compound	space group	system	observed	functional	remark	result
yavapaiite-type SrGeP2O8	C2/m	lead substitutional on germanium (Pb_Ge), 1 in every 4 substituted	-	HSE	-	calculated largest energy gap near the Fermi level 4.360 eV; calculated occupied-unoccupied gap 4.360 eV
ZrSSe	P6_3mc	chlorine substitutional on sulfur (Cl_S), 1 in every 8 substituted	undoped ZrSSe (alloy, P-3m1): band gap 1.32 eV (optical absorption)	DD-RSH-CAM	-	calculated largest energy gap near the Fermi level 0.956 eV; calculated occupied-unoccupied gap 0.000 eV
ordered Hf0.75Ti0.25S0.5Se1.5	C2/m	neutral hafnium vacancy (V_Hf) (next to 4 S and 2 Se), cell size N_atoms = 36	-	MS-B86bl	-	calculated largest energy gap near the Fermi level 0.343 eV; calculated occupied-unoccupied gap 0.000 eV
YHOS	P2_1/m	zirconium substitutional on yttrium (Zr_Y), 1 in every 8 substituted	-	M06-SX	-	calculated largest energy gap near the Fermi level 2.542 eV; calculated occupied-unoccupied gap 1.112 eV; total spin moment per cell 1 Bohr magnetons; max. atomic spin moment ms 0.613 Bohr magnetons
cubic perovskite CsCdF3	Pm-3m	Hg substituting for Cd, 1 in 7	-	HSE	-	calculated largest energy gap near the Fermi level 4.615 eV; calculated occupied-unoccupied gap 4.615 eV
SnPSe3	Pc	-	band gap 2.0 eV (77 K)	HSE12	-	calculated largest energy gap near the Fermi level 1.931 eV; calculated occupied-unoccupied gap 1.931 eV
KCu2NbSe4	Pm	cadmium substitutional on copper (Cd_Cu) (site 2 of 2), 1 in every 8 substituted	-	r²SCAN50	doubtful	calculated largest energy gap near the Fermi level 3.592 eV
LiBaInCl6	P312	neutral interstitial chlorine (Cl_i), cell size N_atoms = 27	-	HSE	-	calculated largest energy gap near the Fermi level 2.226 eV; calculated occupied-unoccupied gap 2.129 eV; total spin moment per cell 1 Bohr magnetons; max. atomic spin moment ms 0.561 Bohr magnetons
InSnTe	-	antimony substitutional on tin (Sb_Sn) in a sheet, 1 in every 8 substituted	-	HSE	-	calculated largest energy gap near the Fermi level 0.863 eV; calculated occupied-unoccupied gap 0.000 eV
MgHgZn2Se4	I-42m	I substituting for Se, 1 in 16	-	r²SCAN+D3(BJ)-ATM	-	calculated largest energy gap near the Fermi level 1.169 eV; calculated occupied-unoccupied gap 0.000 eV
plumboselite (Pb3SeO5)	Cmc2_1	-	-	r²SCAN+rVV10	-	calculated largest energy gap near the Fermi level 2.999 eV; calculated occupied-unoccupied gap 2.999 eV
BaV2F6	P-31m	-	-	HSE12	not the ground state	calculated largest energy gap near the Fermi level 3.702 eV; calculated occupied-unoccupied gap 3.702 eV; max. atomic spin moment ms 2.460 Bohr magnetons
Pb7Se2Te5	P-1	-	-	HSE	-	calculated largest energy gap near the Fermi level 0.967 eV; calculated occupied-unoccupied gap 0.967 eV
CdI3	C2	Br substituting for I (site 2 of 4), 1 in 36	-	optB88-vdW	-	calculated largest energy gap near the Fermi level 1.696 eV; calculated occupied-unoccupied gap 1.696 eV
hexagonal diamond silicon	P6_3/mmc	cobalt on a lattice site (Co_Si), 1 in every 36 substituted	undoped Si (4-layer polytype, P63/mmc): band gap 1.2 eV (optical transmission)	mBJ	-	calculated largest energy gap near the Fermi level 0.346 eV; calculated occupied-unoccupied gap 0.000 eV
Li4OsH6	R-3c	neutral osmium vacancy (V_Os), cell size N_atoms = 44	-	DD-RSH-CAM	doubtful	calculated largest energy gap near the Fermi level 2.437 eV; calculated occupied-unoccupied gap 2.437 eV
thallium(I) oxide (Tl2O)	R-3m	-	-	HSE	-	calculated largest energy gap near the Fermi level 1.005 eV; calculated occupied-unoccupied gap 1.005 eV
NiAs-type barium oxide	-	-	BaO (Fm-3m): band gap 3.8 eV	HSE	-	calculated largest energy gap near the Fermi level 3.805 eV; calculated occupied-unoccupied gap 3.805 eV
ZnSbI	Cmcm	neutral interstitial zinc (Zn_i), cell size N_atoms = 30	-	DD-RSH-CAM	-	calculated largest energy gap near the Fermi level 1.437 eV; calculated occupied-unoccupied gap 1.437 eV
Hf3PtS8	-	free-standing 2D crystal	-	HSE	-	calculated largest energy gap near the Fermi level 2.047 eV; calculated occupied-unoccupied gap 2.047 eV
BaAgSbSe3	P2_1/m	magnesium substitutional on antimony (Mg_Sb), 1 in every 4 substituted	-	DFT-LDA	-	calculated largest energy gap near the Fermi level 0.939 eV; calculated occupied-unoccupied gap 0.000 eV
Li4Ti5O12	C2/c	niobium substitutional on titanium (Nb_Ti) (site 1 of 3), 1 in every 10 substituted	Li4Ti5O12 (alloy, Fd-3m): band gap 3.14 eV (film, 295 K, spectroscopic ellipsometry)	HSE	doubtful: the k-mesh, or the interpolation on it, may be too coarse	calculated largest energy gap near the Fermi level 3.942 eV
ordered Cd0.125Zn0.875O	Pmm2	nitrogen substitutional on oxygen (N_O) (site 1 of 5), 1 in every 16 substituted	-	HSEsol	-	calculated largest energy gap near the Fermi level 0.624 eV; calculated occupied-unoccupied gap 0.000 eV; total spin moment per cell 1 Bohr magnetons; max. atomic spin moment ms 0.442 Bohr magnetons
ordered Mg0.25Cd0.5Hg0.25Te	I-42m	aluminum substitutional on mercury (Al_Hg), 1 in every 4 substituted	-	DFT-LDA	-	calculated largest energy gap near the Fermi level 0.600 eV; calculated occupied-unoccupied gap 0.000 eV